As measured, MgSiN2 (Pna21) has a smallest direct gap of 6.35 eV (film, optical transmittance). chalcopyrite MgSiN2 [I-42d] (at 20 GPa) was studied in evGW0@PBEsol, where its calculated smallest direct gap equals 5.170 eV. Within HSE06+BSE, ordered Mg0.75Zn0.25O [Pm-3m] (at 5 GPa) is found to have a refractive index at 589 nm with excitons of 1.855. Within PBEsol, Zr6GaSi [P-6m2] (remark: without LO-TO splitting) is found to have a highest zone-center phonon frequency of 241 cm⁻¹. Within PBEsol, NiPt3Au4 [R-3m] is found to have a volume of 15.5 Å³ per atom.